Calculated properties

Zr₄CSb₄ (space group I4/mmm, No. 139) was studied in DFT-PBE, where its density of states within about 0.2 eV of the Fermi level equals 0.784 states/eV per atom. Within CHGNet 0.3.0 (machine-learned potential), NiCu₂Zn (space group P4/mmm, No. 123) (uniaxially strained by +1.6% along [110]) is found to have a volume of 12.0 Å³ per atom. In experiments on unstrained NiCu2Zn (P4/mmm), the volume is 12.01 Å³/atom (diffraction). RuCoPtRh (space group P4mm) was studied in DFT-PBEsol, where its density equals 14.53 g/cm³, its mean distance to the nearest neighbour equals 2.580 Å, its lattice constant a equals 2.664 Å, its lattice constant c equals 7.372 Å and its mean distance from the Rh site to its 12 nearest neighbours equals 2.687 Å. Within DFT (r2SCAN), ordered PdSi₀.₂₅Ge₀.₇₅ (space group Pm, No. 6) (at a pressure of 10 GPa) is found to have a lattice constant a of 5.661 Å, a lattice constant b of 3.419 Å, a lattice constant c of 6.155 Å, a density of 9.362 g/cm³, a mean distance to the nearest neighbour of 2.452 Å and a shortest distance from Ge to its first shell of neighbours of 2.467 Å.